DFT results

compound  space group  case  functional  remark  result  observed
wurtzite InN  P63mc  -  DFT-LDA  -  isotropic shear modulus μ (Hill approximation) 56.37 GPa; E<sub>VRH</sub> 149.7 GPa; elastic tensor component C<sub>11</sub> 226.8 GPa; elastic tensor component C<sub>12</sub> 114.3 GPa; elastic tensor component C<sub>13</sub> 94.56 GPa; elastic tensor component C<sub>33</sub> 239.3 GPa  C12 = 104 GPa (298 K); InN (P63mc): C11 = 225 GPa (film, grazing-incidence inelastic x-ray scattering), C13 = 108 GPa (film, grazing-incidence inelastic x-ray scattering), C33 = 265 GPa (film, grazing-incidence inelastic x-ray scattering)
Zr3S4  Cmmm  -  DFT (PBE)  -  average DOS within approximately ±0.2 eV of the Fermi level 0.501 states/eV per atom  -
Ti-Mn-Fe compound Ti<sub>2</sub>MnFe  P4/mmm  -  DFT (PBE)  -  ΔH<sub>f</sub> -0.4 eV atom⁻¹  -
In2GaAl3N6  Cm  -  PBE0@PBE  -  calculated minimum direct band gap 3.350 eV  -
silver vanadium phosphide AgVP<sub>2</sub>  R-3m  -  DFT (PBEsol)  -  ρ<sub>calc</sub> 6.248 g/cm³; mean NN distance 2.482 Å; a-axis lattice constant 2.945 Å; c 23.44 Å; ⟨d⟩ from the V site to its 6 NNs 2.367 Å  -
AlNb<sub>2</sub>C MAX phase  P6<sub>3</sub>/mmc  (11-20) biaxial strain, ε = -0.8%  DFT (PBEsol)  -  average DOS within approximately ±0.2 eV of the Fermi level 0.386 states/eV per atom; strain-induced change in total energy 2.133 meV per atom; average in-plane stress (σ<sub>xx</sub> + σ<sub>yy</sub>)/2 (tensile > 0) -2.961 GPa  -
CuAu-ordered AlGaN2  P-4m2  -1% biaxial strain in the (001) plane  DFT (PBEsol)  -  strain along the (001) plane normal 1.093 %  -
TlSbPBr  R3m  (0001) biaxial strain, ε = +1.6%  DFT (PBEsol)  -  cell volume per atom 28 Å^3/atom  -
Mg<sub>10</sub>SSe<sub>8</sub>Te  Cm  -  PET-MAD-S 1.6 (machine-learned potential)  -  isotropic shear modulus μ (Hill approximation) 17.45 GPa; E<sub>VRH</sub> 46.55 GPa; Poisson's ratio (Hill) 0.334; polycrystalline longitudinal sound velocity 4.660 km s⁻¹; polycrystalline transverse sound velocity 2.326 km s⁻¹; Debye temperature Θ<sub>D</sub> from the average sound velocity 260.2 K  -
SnSi<sub>5</sub>C<sub>6</sub>  P3m1  [0001] axis strained by +2.4%, remaining dimensions unchanged  GFN1-xTB (tight binding)  -  conduction-band effective mass 0.84 m_0  -
ZnSnSeTe  R3m  -  DFT-LDA  doubtful: the gap is so narrow that the bands may be inverted  conduction-band effective mass 0.10 m_0  -
strontium magnesium zinc nitride SrMgZnN<sub>2</sub>  P2/c  -  DFT (r2SCAN)  -  reciprocal of the direction-averaged inverse hole effective mass 0.411 m_0  -